DFT results

Task: estimate the HSE06 result for BaAs3 (C2/m, No. 12).
Answer: mean atomic volume 27.8 A^3/atom

Q: What does r2SCAN+D3(BJ)-ATM give for orthorhombic YInO3?
A: The mean atomic volume is 12.8 A^3/atom.
When YInO3 (P63cm) is measured, the volume is 13.86 Å³/atom (diffraction).